Calculated properties

crystal, space group, case, method, remark, atomic volume [Å3/atom], experiment
hexagonal K3As, P63/mmc, -, DFT-PBEsol, -, 36.5, volume = 36.99 Å³/atom (diffraction)
tetragonal TaW5Nb2, I4/mmm, -, SCAN+rVV10, -, 16.2, -
tetragonal VAu3Cu2, P4/mmm, -, DFT (LDA), not the ground state; doubtful, 14.1, -
hexagonal LiO, P63/mmc, +1% biaxial strain in the (11-20) plane, BEEF-vdW, -, 8.4, unstrained LiO (P63/mmc): volume = 8.47 Å³/atom (diffraction)
monoclinic ordered Si0.5Sn0.5, Cm, -, DFT-HSE06, -, 21.3, -
orthorhombic LaNi2SbAs, Cmcm, -, DFT-r2SCAN, -, 18.9, -
NiAs-type IrSn, P63/mmc, +0.5% isotropic strain within the (11-20) plane, DFT-PBEsol, -, 19.3, unstrained IrSn (P63/mmc): volume = 19.05 Å³/atom (diffraction)
tetragonal Fr2RbH3, I4/mmm, -1% isotropic strain within the (100) plane, PET-MAD-S 1.6 (machine-learned potential), -, 31.3, -
cubic MgRuPdIn, F-43m, -2.4% isotropic strain within the (111) plane, PET-OMAD-S (machine-learned potential), -, 15.3, -
tetragonal LaYGa2, P4/mmm, -, rMS-RPBEl, -, 24.8, -
Na2SnZrSe4, P2/m, -, DFT (LDA), -, 23.6, -
rhombohedral Lu2C3N6, R-3c, -, DFT-HSE06, -, 15.4, "volume = 15.13 Å³/atom (293 K, diffraction)"
cubic Ag3PS4, P-43m, -, r²SCAN-L, -, 22.1, Ag3PS4 (Pmn21): volume = 21.32 Å³/atom (diffraction)
tetragonal AgGeP2, I-42d, -, r²SCAN+SOC, -, 21.1, -
rhombohedral BiAlO3, R3c, -, MACE-MPA-0 (machine-learned potential), -, 11.6, -
hexagonal AuCu6Ge, P-6m2, -, DFT-PBEsol, -, 12.5, -